How well do first-principles methods describe MnC6H2O4N2·2H2O (P-1)?

Volume
- calculated, r2SCAN: 10.09 Å³/atom
- calculated, r2SCAN+rVV10: 9.37 Å³/atom
- expt.: 10.04 Å³/atom (293 K, diffraction)